Computed values

K2NaBi (space group P6_3/mmc, #194)
functional: r2SCAN
volume per atom: 39.6 Å³/atom

Pt2AuZn3 (space group P4/mmm, #123)
functional: PET-OMat-S (machine-learned potential)
volume per atom: 15.2 Å³/atom

La4H11F (space group Cm, #8)
functional: PET-MAD-S 1.6 (machine-learned potential)
volume per atom: 12.5 Å³/atom

ScSiSe3 (space group R-3)
functional: r2SCAN+D3(BJ)
volume per atom: 24.2 Å³/atom

LuBiO3 (space group Pnma)
functional: SevenNet-0+D3(BJ) (machine-learned potential)
volume per atom: 14.2 Å³/atom

Li2IrBr6 (space group P-31m, #162)
functional: HSE06+D3(BJ)
volume per atom: 24.0 Å³/atom

PbBi2Te3Se (space group Pm, #6)
functional: r2SCAN+rVV10
volume per atom: 33.5 Å³/atom

Al5N3As2 (space group C2, #5)
functional: r2SCAN
volume per atom: 14.3 Å³/atom

RbVO3 (space group Pbcm, #57)
functional: PBEsol
volume per atom: 17.0 Å³/atom
observed: volume 17.18 Å³/atom (diffraction)

URe2 (space group P6_3/mmc, #194)
functional: MACE-MPA-0 (machine-learned potential)
volume per atom: 18.1 Å³/atom
observed: volume 18.24 Å³/atom (diffraction)

Ca3Sn5 (space group Cmcm)
functional: HISS
volume per atom: 28.5 Å³/atom

ordered CdS0.2Se0.6Te0.2 (space group R3m, #160)
functional: PBEsol
volume per atom: 28.5 Å³/atom